Relaxed structures from a DFT study of Cd on Si's site in Si3N4 (P31c)

They can include metastable forms and reference structures, such as a clean host or a free molecule. Learned potentials proposed many of the starting structures, and made any amorphous part.

A periodic cell (CdN48Si35, charge -2), relaxed in r2SCAN with forces of up to 0.24 eV/Å left:
84
Lattice="3.8763 -6.7139 5.6197 -7.7525 0 5.6197 -3.8763 -6.7139 -5.6197" pbc="T T T"
N -3.879 -6.726 -3.976
N -2.636 -8.841 -2.625
N -6.324 -6.704 -2.592
N -2.622 -4.631 -2.588
N -1.538 -11.146 -1.328
N -5.129 -9.265 -1.339
N -8.802 -6.423 -1.302
N -1.035 -6.402 -1.271
N -1.173 -2.619 -1.282
Si -3.567 -8.489 -1.196
N -3.859 -6.773 -1.15
N -5.513 -4.489 -1.217
Si -5.491 -6.2 -1.133
Si -2.573 -5.615 -1.136
Si -1.369 -10.024 -0.001
Si -6.196 -9.594 -0.022
Si -8.028 -7.29 -0.025
Si -0.148 -7.227 -0.004
Si -5.265 -3.225 -0.04
Si -2.336 -2.885 -0.021
N -2.779 -9.175 0.067
N -6.416 -6.775 0.187
N -2.701 -4.555 0.21
N -5.599 -9.021 1.526
N -8.815 -7.003 1.508
N -0.751 -6.824 1.472
N -1.696 -2.312 1.502
Si 0.314 -11.737 1.645
N -1.151 -10.844 1.552
Si -10.323 -7.846 1.628
Si -5.613 -7.266 1.637
Si -3.644 -4.92 1.642
N -5.026 -3.891 1.552
Si -1.634 -0.579 1.638
Cd -2.597 -7.78 1.67
N -4.196 -6.452 1.652
N -3.865 -11.195 2.524
N -7.756 -4.469 2.492
N 0.041 -4.409 2.584
Si -4.085 -12.874 2.809
Si -5.213 -10.141 2.807
Si -8.019 -6.159 2.815
Si -0.137 -6.112 2.805
Si -6.189 -3.787 2.798
Si 1.626 -3.808 2.829
Si -9.117 -3.447 2.81
Si -1.361 -3.429 2.797
Si -2.268 -10.58 2.882
N -6.491 -11.314 3.011
N 1.493 -6.669 3.032
N -2.631 -4.582 3.003
N -6.429 -6.754 3.055
N -6.553 -2.117 3.069
N -2.518 -9.014 3.357
N -5.069 -9.326 4.348
N -0.985 -6.362 4.333
N -5.566 -4.422 4.309
Si -6.436 -12.295 4.443
N -3.838 -6.736 4.422
Si -5.47 -6.167 4.381
Si 2.295 -6.133 4.447
Si -2.541 -5.597 4.406
Si -3.558 -8.457 4.511
Si -7.452 -1.71 4.469
N -7.778 -8.943 5.332
N -0.013 -8.918 5.265
N -3.916 -2.26 5.295
Si -6.211 -9.589 5.624
Si -0.21 -7.237 5.599
Si -5.245 -3.308 5.603
N -6.536 -11.294 5.839
N -6.221 -6.779 5.774
N 1.437 -6.721 5.828
N -2.664 -4.581 5.806
N -6.524 -2.147 5.838
N -2.688 -8.838 5.934
N -1.008 -7.022 7.149
N -5.025 -4.107 7.134
N -5.577 -9.03 7.164
Si -5.485 -7.289 7.249
Si -3.543 -5.01 7.242
Si -2.543 -7.83 7.3
N -3.849 -6.706 7.279
N -3.847 -6.729 10.103

A periodic cell (CdN48Si35, atomic moments summing to 1.4 μB), relaxed in r2SCAN with forces of up to 0.35 eV/Å left:
84
Lattice="3.8763 -6.7139 5.6197 -7.7525 0 5.6197 -3.8763 -6.7139 -5.6197" pbc="T T T"
N -3.88 -6.727 -3.945
N -2.64 -8.842 -2.624
N -6.324 -6.705 -2.588
N -2.626 -4.624 -2.582
N -1.578 -11.145 -1.321
N -5.099 -9.296 -1.327
N -8.793 -6.416 -1.294
N -1.032 -6.404 -1.281
N -1.173 -2.618 -1.279
Si -3.567 -8.478 -1.212
N -5.516 -4.484 -1.22
N -3.863 -6.765 -1.071
Si -5.506 -6.189 -1.139
Si -2.56 -5.601 -1.14
Si -1.34 -10.042 -0.002
Si -6.197 -9.604 -0.019
Si -8.022 -7.284 -0.021
Si -0.138 -7.23 -0.039
Si -5.268 -3.228 -0.039
Si -2.335 -2.875 -0.023
N -2.745 -9.138 0.068
N -6.393 -6.769 0.2
N -2.701 -4.558 0.214
N -0.769 -6.773 1.443
N -5.582 -9.036 1.528
N -8.809 -7.002 1.51
N -5.049 -3.927 1.542
N -1.701 -2.313 1.506
N -1.153 -10.843 1.553
Si -10.318 -7.842 1.625
Si -5.647 -7.307 1.647
Si -3.629 -4.869 1.645
Si -1.636 -0.58 1.639
Si 0.316 -11.739 1.653
Cd -2.532 -7.825 1.692
N -4.159 -6.484 1.663
N -3.869 -11.2 2.516
N -7.763 -4.461 2.489
N 0.039 -4.422 2.561
Si -4.091 -12.882 2.81
Si -5.22 -10.16 2.814
Si -8.021 -6.142 2.801
Si -0.127 -6.117 2.828
Si -6.203 -3.779 2.8
Si 1.632 -3.807 2.813
Si -9.12 -3.439 2.812
Si -1.359 -3.43 2.785
Si -2.273 -10.611 2.877
N -6.502 -11.318 3.015
N 1.489 -6.681 3.033
N -2.63 -4.586 3.008
N -6.41 -6.725 3.051
N -6.555 -2.11 3.064
N -2.554 -9.028 3.338
N -5.078 -9.326 4.346
N -3.856 -6.73 4.344
N -0.993 -6.379 4.327
N -5.565 -4.404 4.307
Si -6.433 -12.299 4.448
Si -5.49 -6.133 4.397
Si -2.533 -5.591 4.414
Si -3.583 -8.464 4.518
Si 2.291 -6.144 4.453
Si -7.452 -1.709 4.469
N -7.774 -8.942 5.34
N -0.02 -8.926 5.264
N -3.9 -2.253 5.295
Si -6.205 -9.602 5.633
Si -0.211 -7.246 5.608
Si -5.241 -3.293 5.601
N -6.548 -11.296 5.842
N -6.229 -6.766 5.783
N 1.434 -6.723 5.831
N -2.663 -4.587 5.808
N -6.519 -2.138 5.839
N -2.684 -8.825 5.92
N -1.011 -7.02 7.148
N -5.023 -4.101 7.129
N -5.579 -9.029 7.16
N -3.855 -6.707 7.247
Si -3.548 -5.011 7.243
Si -2.542 -7.825 7.3
Si -5.485 -7.295 7.251
N -3.85 -6.726 10.102

A periodic cell (CdN48Si35, charge +2), relaxed in r2SCAN with forces of up to 0.56 eV/Å left:
84
Lattice="3.8763 -6.7139 5.6197 -7.7525 0 5.6197 -3.8763 -6.7139 -5.6197" pbc="T T T"
N -3.903 -6.753 -3.959
N -6.4 -6.714 -2.614
N -2.602 -4.599 -2.578
N -2.626 -8.784 -2.447
N -3.973 -6.605 -1.38
N -1.671 -11.156 -1.25
N -8.821 -6.379 -1.256
N -0.993 -6.384 -1.293
N -5.665 -4.414 -1.275
N -1.168 -2.627 -1.278
N -5.064 -9.326 -1.25
Si -3.71 -8.296 -1.189
Si -5.637 -6.105 -1.203
Si -2.526 -5.625 -1.13
Si -0.79 -10.386 -0.044
Si -6.25 -9.636 -0.004
Si -8.021 -7.288 -0.009
Si -0.225 -7.199 0.033
Si -5.302 -3.302 0
Si -2.318 -2.897 -0.015
N -6.363 -6.781 0.184
N -2.676 -4.575 0.202
N -3.226 -7.282 0.336
N -3.914 -6.772 1.344
N -5.625 -9.077 1.516
N -8.803 -7.004 1.53
N -5.019 -4.093 1.536
N -1.753 -2.32 1.533
N -1.164 -10.838 1.597
Si -5.574 -7.375 1.603
N -0.855 -6.948 1.55
Si -3.535 -4.999 1.621
Si -1.678 -0.595 1.637
Si 0.296 -11.793 1.749
Si -10.309 -7.847 1.685
N -3.972 -11.252 2.428
N -7.734 -4.478 2.458
N 0.032 -4.36 2.535
Si -4.166 -12.915 2.794
Si -2.455 -10.571 2.798
Si -5.268 -10.177 2.799
Si -7.954 -6.159 2.793
Si -0.191 -6.035 2.77
Si -6.169 -3.828 2.821
Si -9.063 -3.453 2.812
Si -1.374 -3.426 2.809
Cd -0.438 -8.727 2.854
Si 1.602 -3.767 2.877
N -6.562 -11.32 3.024
N -2.689 -8.947 3.028
N -6.301 -6.687 2.974
N 1.434 -6.665 3.012
N -2.624 -4.611 3.011
N -6.555 -2.145 3.044
N -5.057 -9.351 4.324
N -3.855 -6.737 4.33
N -0.986 -6.364 4.33
Si -6.486 -12.321 4.416
Si -3.539 -8.452 4.372
Si -5.471 -6.158 4.403
Si 2.234 -6.192 4.442
Si -2.553 -5.622 4.419
N -5.587 -4.423 4.355
Si -7.441 -1.724 4.477
N -0.041 -8.961 5.201
N -7.809 -8.901 5.3
N -3.93 -2.254 5.289
Si -6.177 -9.474 5.595
Si -0.247 -7.238 5.62
Si -5.266 -3.3 5.639
N -6.832 -11.202 5.773
N -2.676 -8.845 5.839
N -6.264 -6.826 5.758
N 1.406 -6.764 5.825
N -2.714 -4.608 5.807
N -6.543 -2.139 5.892
N -1.052 -7.081 7.144
N -5.623 -9.027 7.184
Si -5.504 -7.268 7.241
N -3.882 -6.722 7.245
Si -3.59 -5.022 7.246
N -5.048 -4.073 7.19
Si -2.593 -7.865 7.255
N -3.889 -6.743 10.092

A periodic cell (CdN48Si35, charge +4, atomic moments summing to 1.4 μB), relaxed in r2SCAN:
84
Lattice="3.8763 -6.7139 5.6197 -7.7525 0 5.6197 -3.8763 -6.7139 -5.6197" pbc="T T T"
N -3.869 -6.735 -3.973
N -6.28 -6.423 -2.691
N -2.671 -8.83 -2.6
N -2.634 -4.594 -2.576
N -1.675 -11.126 -1.31
N -5.073 -9.28 -1.306
N -8.793 -6.424 -1.302
N -1.028 -6.409 -1.257
N -5.567 -4.418 -1.307
N -1.164 -2.633 -1.291
Si -3.562 -8.433 -1.163
N -3.86 -6.724 -1.059
Si -5.467 -6.155 -1.084
Si -2.542 -5.605 -1.128
Si -5.247 -3.287 -0.052
Si -1.39 -10.01 -0.034
Si -6.215 -9.583 -0.036
Si -8.017 -7.275 -0.012
Si -0.244 -7.277 0.037
Si -2.296 -2.902 -0.019
N -2.775 -9.039 0.231
N -6.358 -6.75 0.214
N -2.689 -4.578 0.239
N -1.096 -10.83 1.539
N -5.64 -9.045 1.519
N -8.8 -7.017 1.518
N -5.041 -4.054 1.49
N -1.778 -2.281 1.529
Si 0.406 -11.791 1.617
Si -10.31 -7.861 1.625
Si -5.629 -7.359 1.644
N -0.894 -7.116 1.595
Si -1.61 -0.573 1.578
Si -3.564 -4.945 1.68
N -3.985 -6.716 1.925
N -3.932 -11.175 2.432
N -7.753 -4.499 2.453
N 0 -4.415 2.461
Si -2.278 -11.279 2.687
Si -0.203 -6.09 2.744
Si -4.214 -12.881 2.782
Si -5.29 -10.168 2.755
Cd -0.271 -8.909 2.788
Si -8.016 -6.175 2.808
Si -6.207 -3.803 2.764
Si 1.581 -3.794 2.791
Si -9.065 -3.463 2.802
Si -1.348 -3.399 2.791
N -6.515 -11.355 3
N -3.562 -7.344 3.022
N -6.371 -6.711 3.033
N 1.437 -6.677 3.007
N -2.625 -4.565 3.037
N -6.598 -2.13 2.955
N -5.093 -9.358 4.306
N -0.985 -6.365 4.322
N -5.6 -4.356 4.301
Si -6.451 -12.326 4.429
N -3.863 -6.622 4.358
Si 2.264 -6.128 4.413
Si -5.631 -6.043 4.43
Si -7.447 -1.703 4.423
Si -2.444 -5.495 4.464
Si -3.767 -8.382 4.556
N -0.018 -8.944 5.14
N -7.797 -8.971 5.31
N -3.901 -2.23 5.262
Si -6.238 -9.632 5.61
Si -0.194 -7.221 5.582
Si -5.249 -3.255 5.598
N -2.638 -8.807 5.717
N -6.514 -11.318 5.818
N -6.305 -6.765 5.79
N 1.435 -6.714 5.808
N -2.659 -4.558 5.84
N -6.523 -2.107 5.807
N -1.011 -7.076 7.112
N -3.876 -6.714 7.133
N -5.046 -4.085 7.121
N -5.636 -9.033 7.16
Si -2.568 -7.83 7.214
Si -5.511 -7.271 7.234
Si -3.589 -4.999 7.232
N -3.879 -6.725 10.038

A periodic cell (CdN48Si35, charge -1, atomic moments summing to 0.7 μB), relaxed in r2SCAN with forces of up to 0.30 eV/Å left:
84
Lattice="3.8763 -6.7139 5.6197 -7.7525 0 5.6197 -3.8763 -6.7139 -5.6197" pbc="T T T"
N -3.879 -6.726 -3.957
N -2.644 -8.839 -2.62
N -6.327 -6.705 -2.592
N -2.624 -4.63 -2.585
N -1.552 -11.145 -1.323
N -5.119 -9.277 -1.334
N -8.798 -6.418 -1.299
N -1.03 -6.404 -1.275
N -1.173 -2.62 -1.28
Si -3.571 -8.49 -1.195
N -5.518 -4.484 -1.22
N -3.867 -6.768 -1.109
Si -5.504 -6.191 -1.141
Si -2.565 -5.611 -1.138
Si -1.361 -10.026 -0.004
Si -6.199 -9.6 -0.024
Si -8.028 -7.287 -0.025
Si -0.148 -7.235 -0.014
Si -5.265 -3.224 -0.042
Si -2.335 -2.88 -0.02
N -2.756 -9.138 0.072
N -6.406 -6.77 0.192
N -2.7 -4.559 0.211
N -1.152 -10.842 1.548
N -5.593 -9.03 1.526
N -8.811 -7.004 1.509
N -0.759 -6.816 1.467
N -5.04 -3.914 1.546
N -1.698 -2.312 1.505
Si 0.315 -11.737 1.648
Si -10.321 -7.845 1.63
Si -5.634 -7.292 1.635
N -4.175 -6.471 1.64
Si -3.634 -4.889 1.644
Si -1.635 -0.58 1.638
Cd -2.569 -7.801 1.7
N -3.866 -11.195 2.517
N -7.76 -4.466 2.491
N 0.04 -4.414 2.572
Si -4.089 -12.877 2.807
Si -5.217 -10.153 2.809
Si -8.02 -6.151 2.807
Si -0.131 -6.112 2.813
Si -6.198 -3.783 2.8
Si 1.627 -3.807 2.827
Si -9.119 -3.444 2.811
Si -1.357 -3.429 2.792
Si -2.269 -10.593 2.874
N -6.496 -11.318 3.011
N -6.414 -6.737 3.049
N 1.493 -6.674 3.033
N -2.631 -4.584 3.006
N -6.554 -2.113 3.065
N -2.507 -9.018 3.362
N -5.067 -9.33 4.345
N -0.986 -6.367 4.331
N -5.567 -4.413 4.309
Si -6.436 -12.297 4.445
N -3.848 -6.731 4.372
Si -5.482 -6.149 4.392
Si 2.294 -6.135 4.45
Si -2.533 -5.593 4.411
Si -3.567 -8.46 4.512
Si -7.453 -1.71 4.469
N -7.772 -8.946 5.331
N -0.014 -8.921 5.269
N -3.911 -2.257 5.296
Si -6.206 -9.598 5.626
Si -0.209 -7.24 5.603
Si -5.245 -3.3 5.605
N -6.538 -11.297 5.841
N -6.227 -6.775 5.777
N 1.438 -6.722 5.829
N -2.669 -4.584 5.807
N -6.522 -2.14 5.84
N -2.689 -8.834 5.928
N -1.011 -7.021 7.147
N -5.027 -4.102 7.135
N -5.576 -9.031 7.16
Si -5.489 -7.293 7.249
Si -3.55 -5.01 7.243
Si -2.544 -7.827 7.299
N -3.855 -6.707 7.259
N -3.848 -6.729 10.104

A periodic cell (CdN48Si35, charge +1, atomic moments summing to 0.7 μB), relaxed in r2SCAN with forces of up to 0.24 eV/Å left:
84
Lattice="3.8763 -6.7139 5.6197 -7.7525 0 5.6197 -3.8763 -6.7139 -5.6197" pbc="T T T"
N -3.903 -6.751 -4.021
N -6.403 -6.702 -2.622
N -2.601 -4.576 -2.611
N -2.635 -8.761 -2.427
N -3.978 -6.567 -1.42
N -5.083 -9.301 -1.261
N -8.83 -6.372 -1.258
N -1.001 -6.364 -1.306
N -5.676 -4.415 -1.266
N -1.167 -2.625 -1.282
N -1.672 -11.148 -1.247
Si -5.6 -6.111 -1.206
Si -2.554 -5.611 -1.185
Si -3.71 -8.243 -1.117
Si -0.81 -10.374 -0.033
Si -6.254 -9.621 -0.014
Si -8.025 -7.283 -0.011
Si -0.261 -7.177 0.037
Si -5.297 -3.318 0.009
Si -2.314 -2.914 -0.012
N -6.379 -6.78 0.167
N -2.651 -4.594 0.183
N -3.131 -7.633 0.458
N -3.888 -6.842 1.329
N -5.659 -9.068 1.518
N -8.811 -7 1.528
N -4.995 -4.131 1.532
N -1.755 -2.32 1.529
N -1.175 -10.834 1.604
Si -5.54 -7.356 1.57
N -0.83 -6.908 1.572
Si -3.509 -5.103 1.581
Si -1.673 -0.593 1.637
Si 0.285 -11.796 1.735
Si -10.32 -7.846 1.697
N -3.977 -11.238 2.434
N -7.725 -4.473 2.447
N 0.033 -4.34 2.555
Si -4.163 -12.904 2.797
Si -2.457 -10.565 2.818
Si -5.279 -10.161 2.788
Cd -0.449 -8.713 2.847
Si -7.945 -6.159 2.785
Si -0.181 -6.011 2.792
Si -6.148 -3.84 2.811
Si -9.052 -3.445 2.802
Si -1.388 -3.416 2.821
Si 1.595 -3.733 2.891
N -6.566 -11.312 3.02
N -6.29 -6.681 2.958
N 1.443 -6.655 3.019
N -2.618 -4.635 2.987
N -6.547 -2.15 3.045
N -2.676 -8.944 3.058
N -5.068 -9.343 4.322
N -0.983 -6.36 4.344
Si -6.492 -12.311 4.413
Si -3.539 -8.452 4.387
N -3.856 -6.741 4.363
Si -5.474 -6.165 4.397
Si 2.24 -6.185 4.446
Si -2.557 -5.621 4.412
N -5.588 -4.427 4.357
Si -7.437 -1.725 4.478
N -0.038 -8.969 5.21
N -7.83 -8.887 5.321
N -3.946 -2.251 5.282
Si -6.191 -9.451 5.594
Si -0.245 -7.245 5.625
Si -5.271 -3.301 5.642
N -6.842 -11.184 5.765
N -6.276 -6.826 5.752
N 1.406 -6.763 5.823
N -2.724 -4.599 5.796
N -2.675 -8.856 5.855
N -6.549 -2.143 5.897
N -1.054 -7.074 7.148
N -5.626 -9.013 7.183
Si -5.51 -7.253 7.236
N -3.881 -6.715 7.246
Si -3.592 -5.011 7.239
N -5.055 -4.066 7.198
Si -2.592 -7.864 7.259
N -3.886 -6.742 10.073

A periodic cell (CdN48Si35, charge +3, atomic moments summing to 0.7 μB), relaxed in r2SCAN with forces of up to 0.23 eV/Å left:
84
Lattice="3.8763 -6.7139 5.6197 -7.7525 0 5.6197 -3.8763 -6.7139 -5.6197" pbc="T T T"
N -3.904 -6.749 -3.951
N -6.392 -6.7 -2.612
N -2.617 -4.564 -2.597
N -2.633 -8.786 -2.445
N -1.676 -11.172 -1.275
N -5.072 -9.324 -1.252
N -3.947 -6.608 -1.331
N -8.822 -6.369 -1.266
N -1.021 -6.38 -1.325
N -5.648 -4.402 -1.292
N -1.178 -2.625 -1.281
Si -3.713 -8.306 -1.18
Si -5.625 -6.096 -1.197
Si -2.534 -5.583 -1.169
Si -0.795 -10.392 -0.077
Si -0.241 -7.229 -0.057
Si -6.261 -9.628 -0.008
Si -8.025 -7.279 -0.023
Si -5.313 -3.293 -0.006
Si -2.314 -2.899 -0.003
N -6.369 -6.768 0.186
N -2.672 -4.585 0.202
N -3.236 -7.357 0.405
N -3.921 -6.792 1.363
N -5.636 -9.069 1.512
N -8.815 -6.995 1.515
N -0.789 -6.999 1.546
N -5.024 -4.097 1.525
N -1.747 -2.321 1.537
N -1.155 -10.821 1.57
Si -5.597 -7.369 1.609
Si -3.549 -5.002 1.618
Si -1.678 -0.593 1.644
Si 0.294 -11.792 1.724
Si -10.313 -7.848 1.685
N -3.953 -11.219 2.424
N -7.737 -4.468 2.441
N 0.024 -4.378 2.545
Si -4.158 -12.889 2.792
Si -2.43 -10.539 2.779
Si -5.276 -10.175 2.784
Si -7.964 -6.148 2.764
Si -0.216 -6.029 2.837
Si -6.17 -3.817 2.809
Si -9.051 -3.439 2.801
Si -1.376 -3.424 2.813
Cd -0.284 -8.824 2.897
Si 1.597 -3.763 2.865
N -6.562 -11.32 3.014
N -2.59 -8.896 3.031
N -6.325 -6.691 2.986
N 1.392 -6.703 3.02
N -2.606 -4.642 2.994
N -6.57 -2.14 3.04
N -5.04 -9.341 4.305
N -3.881 -6.733 4.334
N -1.016 -6.381 4.347
N -5.59 -4.41 4.341
Si -6.489 -12.328 4.4
Si -3.518 -8.436 4.358
Si 2.223 -6.206 4.445
Si -5.494 -6.139 4.404
Si -2.578 -5.618 4.429
Si -7.446 -1.725 4.48
N -0.038 -8.964 5.221
N -7.803 -8.912 5.253
N -3.938 -2.246 5.28
Si -6.167 -9.495 5.57
Si -0.255 -7.246 5.638
Si -5.271 -3.292 5.632
N -6.835 -11.2 5.753
N -2.683 -8.833 5.838
N -6.317 -6.781 5.775
N 1.397 -6.764 5.833
N -2.727 -4.598 5.804
N -6.552 -2.14 5.894
N -5.651 -9.021 7.171
Si -5.523 -7.261 7.232
N -1.062 -7.06 7.153
N -3.905 -6.717 7.242
Si -3.601 -5.016 7.241
N -5.061 -4.074 7.18
Si -2.601 -7.855 7.256
N -3.9 -6.745 10.086

A periodic cell (CdN48Si35, charge -4), relaxed in r2SCAN with forces of up to 0.27 eV/Å left:
84
Lattice="3.8763 -6.7139 5.6197 -7.7525 0 5.6197 -3.8763 -6.7139 -5.6197" pbc="T T T"
N -3.765 -6.693 -3.918
N -6.232 -6.73 -2.704
N -2.61 -8.836 -2.605
N -2.595 -4.634 -2.6
N -1.546 -11.091 -1.353
N -5.099 -9.311 -1.315
N -8.751 -6.41 -1.321
N -1.018 -6.398 -1.281
N -1.218 -2.761 -1.263
Si -3.556 -8.501 -1.191
Si -5.477 -6.247 -1.232
Si -2.576 -5.629 -1.156
N -5.497 -4.513 -1.223
N -3.84 -6.8 -1.145
Si -7.996 -7.299 -0.054
Si -1.354 -10.009 -0.007
Si -6.18 -9.613 -0.017
Si -0.136 -7.225 -0.013
Si -5.269 -3.238 -0.027
Si -2.381 -2.946 -0.004
N -2.754 -9.15 0.084
N -6.375 -6.805 0.145
N -2.758 -4.61 0.206
Si -1.402 -0.765 1.242
N -1.111 -10.823 1.54
N -5.579 -9.032 1.523
N -8.731 -7.022 1.51
N -0.746 -6.819 1.459
Si 0.35 -11.733 1.637
Si -5.605 -7.277 1.617
N -5.034 -3.895 1.574
N -1.906 -2.426 1.586
Si -10.243 -7.829 1.662
Cd -2.58 -7.782 1.703
N -4.192 -6.476 1.688
Si -3.668 -4.936 1.658
N -3.84 -11.21 2.504
N -7.728 -4.484 2.465
N 0.029 -4.403 2.58
Si -3.988 -12.924 2.766
Si -5.18 -10.157 2.799
Si -7.98 -6.153 2.81
Si -0.14 -6.109 2.801
Si 1.621 -3.793 2.804
Si -6.207 -3.715 2.835
Si -9.074 -3.461 2.809
Si -1.411 -3.46 2.823
Si -2.245 -10.61 2.875
N -6.474 -11.292 2.997
N 1.494 -6.647 3.009
N -2.643 -4.64 3.027
N -6.411 -6.778 3.055
N -6.635 -2.102 3.143
N -2.512 -9.042 3.368
N -5.05 -9.336 4.343
N -0.998 -6.389 4.317
N -5.562 -4.429 4.314
Si -6.402 -12.295 4.414
N -3.837 -6.761 4.439
Si -5.457 -6.17 4.373
Si 2.282 -6.069 4.426
Si -2.542 -5.633 4.423
Si -3.541 -8.477 4.531
Si -7.818 -1.595 4.942
N -7.755 -8.937 5.323
N -0.028 -8.919 5.256
N -3.887 -2.276 5.278
Si -6.19 -9.592 5.621
Si -0.211 -7.232 5.609
Si -5.243 -3.292 5.587
N -6.495 -11.287 5.826
N -6.213 -6.78 5.77
N 1.363 -6.576 5.798
N -2.65 -4.597 5.81
N -6.461 -2.132 5.894
N -2.691 -8.85 5.958
N -5.015 -4.106 7.124
N -5.566 -9.03 7.163
Si -5.466 -7.287 7.248
N -1.018 -7.039 7.153
Si -3.534 -5.017 7.245
N -3.845 -6.703 7.263
Si -2.555 -7.864 7.383
N -3.855 -6.627 10.043

A periodic cell (CdN48Si35, charge -3, atomic moments summing to 0.4 μB), relaxed in r2SCAN with forces of up to 0.26 eV/Å left:
84
Lattice="3.8763 -6.7139 5.6197 -7.7525 0 5.6197 -3.8763 -6.7139 -5.6197" pbc="T T T"
N -3.833 -6.724 -3.969
N -6.269 -6.724 -2.657
N -2.618 -8.845 -2.617
N -2.611 -4.66 -2.611
N -1.54 -11.13 -1.334
N -5.104 -9.289 -1.329
N -8.764 -6.413 -1.313
N -1.022 -6.4 -1.273
N -1.205 -2.731 -1.309
Si -3.552 -8.497 -1.195
Si -5.477 -6.224 -1.179
N -5.497 -4.502 -1.214
N -3.845 -6.788 -1.15
Si -2.57 -5.62 -1.144
Si -1.359 -10.021 -0.005
Si -6.178 -9.606 -0.022
Si -8.012 -7.3 -0.039
Si -0.142 -7.229 -0.004
Si -5.258 -3.229 -0.024
Si -2.332 -2.9 -0.02
N -2.758 -9.158 0.078
N -6.394 -6.79 0.163
N -2.728 -4.572 0.206
N -1.127 -10.836 1.547
N -5.571 -9.023 1.517
N -8.784 -7.021 1.504
N -0.748 -6.831 1.472
N -1.765 -2.371 1.541
Si -1.561 -0.642 1.508
Si 0.331 -11.75 1.625
Si -10.297 -7.857 1.628
Si -5.605 -7.269 1.624
N -5.029 -3.877 1.581
Cd -2.595 -7.781 1.694
N -4.194 -6.453 1.663
Si -3.653 -4.917 1.65
N -3.837 -11.201 2.515
N -7.738 -4.49 2.461
N 0.043 -4.419 2.589
Si -4.035 -12.894 2.789
Si -5.181 -10.144 2.797
Si -8.002 -6.169 2.808
Si -0.133 -6.123 2.81
Si -6.207 -3.751 2.829
Si 1.631 -3.81 2.822
Si -9.107 -3.484 2.781
Si -1.374 -3.454 2.812
Si -2.243 -10.591 2.884
N -6.463 -11.295 2.992
N 1.497 -6.676 3.034
N -2.634 -4.612 3.017
N -6.419 -6.775 3.055
N -6.627 -2.104 3.146
N -2.498 -9.026 3.376
N -5.051 -9.331 4.342
N -0.994 -6.382 4.329
N -5.562 -4.432 4.313
Si -6.405 -12.285 4.418
N -3.837 -6.753 4.431
Si -5.464 -6.175 4.379
Si 2.304 -6.12 4.45
Si -2.541 -5.618 4.414
Si -3.542 -8.469 4.531
Si -7.61 -1.677 4.639
N -7.765 -8.942 5.322
N -0.011 -8.915 5.276
N -3.891 -2.273 5.284
Si -6.199 -9.591 5.614
Si -0.215 -7.233 5.612
Si -5.23 -3.311 5.601
N -6.512 -11.291 5.825
N -6.216 -6.783 5.776
N 1.391 -6.639 5.828
N -2.652 -4.591 5.807
N -6.482 -2.163 5.862
N -2.686 -8.846 5.962
N -5.011 -4.116 7.134
N -5.567 -9.038 7.152
N -1.016 -7.036 7.164
Si -3.531 -5.018 7.245
Si -5.476 -7.296 7.253
N -3.846 -6.708 7.271
Si -2.554 -7.851 7.361
N -3.828 -6.663 10.049

A periodic cell (CdN48Si35, charge +4, atomic moments summing to 1.4 μB), relaxed in r2SCAN with forces of up to 0.26 eV/Å left:
84
Lattice="3.8763 -6.7139 5.6197 -7.7525 0 5.6197 -3.8763 -6.7139 -5.6197" pbc="T T T"
N -3.906 -6.745 -3.949
N -6.386 -6.658 -2.624
N -2.619 -4.558 -2.603
N -2.631 -8.783 -2.448
N -1.687 -11.174 -1.279
N -5.075 -9.319 -1.257
N -3.946 -6.603 -1.321
N -8.821 -6.364 -1.271
N -1.02 -6.372 -1.33
N -5.65 -4.383 -1.297
N -1.178 -2.626 -1.281
Si -3.714 -8.306 -1.189
Si -5.623 -6.094 -1.192
Si -2.531 -5.575 -1.174
Si -0.802 -10.395 -0.091
Si -0.241 -7.227 -0.075
Si -6.258 -9.629 -0.012
Si -8.026 -7.274 -0.023
Si -5.297 -3.294 0.004
Si -2.309 -2.901 -0.002
N -6.366 -6.756 0.187
N -2.672 -4.586 0.201
N -3.223 -7.366 0.397
N -3.899 -6.817 1.382
N -5.623 -9.067 1.512
N -8.818 -6.984 1.51
N -0.779 -7.023 1.55
N -5.021 -4.104 1.522
N -1.758 -2.316 1.54
N -1.155 -10.801 1.571
Si -5.597 -7.365 1.607
Si -3.542 -5.008 1.618
Si -1.677 -0.59 1.638
Si 0.298 -11.793 1.718
Si -10.311 -7.844 1.682
N -3.968 -11.206 2.411
N -7.732 -4.466 2.433
N 0.019 -4.372 2.536
Si -4.166 -12.886 2.789
Si -2.425 -10.618 2.763
Si -5.304 -10.177 2.784
Si -7.962 -6.144 2.756
Si -0.221 -6.017 2.839
Si -6.168 -3.818 2.81
Si -9.042 -3.44 2.801
Si -1.381 -3.423 2.811
Cd -0.195 -8.844 2.893
Si 1.593 -3.76 2.858
N -6.573 -11.322 3.015
N -6.323 -6.689 2.983
N 1.383 -6.708 3.011
N -2.603 -4.653 2.993
N -6.569 -2.141 3.039
N -2.551 -8.928 3.139
N -5.057 -9.35 4.313
N -3.89 -6.739 4.336
N -1.019 -6.385 4.342
N -5.589 -4.406 4.341
Si -6.494 -12.332 4.399
Si -3.587 -8.43 4.446
Si 2.219 -6.208 4.437
Si -5.506 -6.128 4.403
Si -2.576 -5.621 4.43
Si -7.447 -1.725 4.481
N -0.039 -8.961 5.209
N -7.813 -8.912 5.251
N -3.933 -2.24 5.283
Si -6.187 -9.499 5.579
Si -0.251 -7.239 5.633
Si -5.27 -3.285 5.631
N -6.844 -11.2 5.749
N -2.682 -8.843 5.848
N -6.317 -6.793 5.768
N 1.397 -6.758 5.83
N -2.724 -4.601 5.802
N -6.551 -2.134 5.892
N -1.059 -7.06 7.148
N -5.654 -9.021 7.17
Si -5.521 -7.258 7.227
N -3.902 -6.717 7.232
Si -3.609 -5.012 7.235
N -5.065 -4.073 7.175
Si -2.596 -7.846 7.272
N -3.905 -6.746 10.08
